Calculated properties

With MACE-MPA-0 (machine-learned potential), we obtain for ordered Sn₀.₂₅Ge₀.₇₅ (P6₃mc) (+0.5% biaxial strain in the (0001) plane) a volume of 27 Å³/atom.

Calculations on indium antimonide (InSb) (P4/mmm) with DFT-PBE yield a volume of 30 Å³/atom. Experimentally, InSb (F-43m) has a volume of 33.98 Å³/atom (diffraction).

With MACE-MPA-0 (machine-learned potential), we obtain for wurtzite cadmium selenide a volume of 30 Å³/atom. When CdSe (P63mc) is measured, the volume is 28.05 Å³/atom (diffraction).

Calculations on CoPdNi₂Si₈ (Cm) (+0.8% biaxial strain in the (010) plane) with MACE-MPA-0 (machine-learned potential) yield a volume of 14 Å³/atom.

With DFT-PBE, we obtain for A15 niobium-germanium a volume of 17 Å³/atom. In experiments on it, the volume is 17.25 Å³/atom (diffraction).

Calculations on ordered Ge₀.₆₂₅Si₀.₃₇₅ (P3m1) (+0.5% uniaxial strain along [11-20]) with PW91 yield a volume of 23 Å³/atom.

With DFT (r2SCAN), we obtain for Ga₂ScInO₆ (R3) (-1% biaxial strain in the (0001) plane) a volume of 11 Å³/atom.

With DFT-PBE, we obtain for Mn₂AlO₄ (Imma) a volume of 11 Å³/atom.

Calculations on rh-indium oxide (-1% biaxial strain in the (10-10) plane) with DFT-PBE yield a volume of 13 Å³/atom. In experiments on unstrained In2O3 (R-3c), the volume is 12.61 Å³/atom (diffraction).

With GFN1-xTB (tight binding), we obtain for Nb2SSe3 (P3m1) a volume of 17 Å³/atom.

With SevenNet-l3i5 (machine-learned potential), we obtain for RbW₂O₆ (Fm3̄m) (-3% biaxial strain in the (001) plane) a volume of 13 Å³/atom.

With Tersoff (force field), we obtain for GeSi₂ (C2/m) (+1.2% uniaxial strain along [100]) a volume of 21 Å³/atom.

Calculations on SnSi₂Ge₃ (P3m1) with GFN1-xTB (tight binding) yield a volume of 25 Å³/atom.

Calculations on TaSi₄C₃Ge₂ (P3m1) with rVV10 yield a volume of 15 Å³/atom.

Calculations on B1 indium monoselenide with MACE-MPA-0 (machine-learned potential) yield a volume of 26 Å³/atom.

With DFT-PBE, we obtain for copper gallium oxide (CuGaO₂) (R3m) (at 3 GPa) a volume of 12 Å³/atom. Experiment gives CuGaO2 (R-3m) at ambient pressure a volume of 11.32 Å³/atom (diffraction).

With PET-OMat-S (machine-learned potential), we obtain for CuMgSe2 (R3m) (-1% uniaxial strain along [0001]) a volume of 24 Å³/atom.

With DFT-PBE, we obtain for ordered CuIn₀.₅Al₀.₅O₂ (P3̄m1) (+2.4% uniaxial strain along [1-100]) a volume of 12 Å³/atom.

Calculations on Zr₅Bi₃Sb (P6₃/mcm) with LAK yield a volume of 25 Å³/atom.

Calculations on Hf₂WTi₂C₅ (R3m) with MACE-MPA-0 (machine-learned potential) yield a volume of 11 Å³/atom.

With DFT (r2SCAN), we obtain for VWSi₄ (C2/m) (+2% uniaxial strain along [010]) a volume of 13 Å³/atom.

With GFN1-xTB (tight binding), we obtain for Ge₃C₂ (Imm2) a volume of 15 Å³/atom.

Calculations on Ta2WCN2 (Amm2) (+1.6% biaxial strain in the (100) plane) with DFT-PBE yield a volume of 11 Å³/atom.

Calculations on Cr₄CN₃ (Cmmm) with MACE-MPA-0 (machine-learned potential) yield a volume of 8 Å³/atom.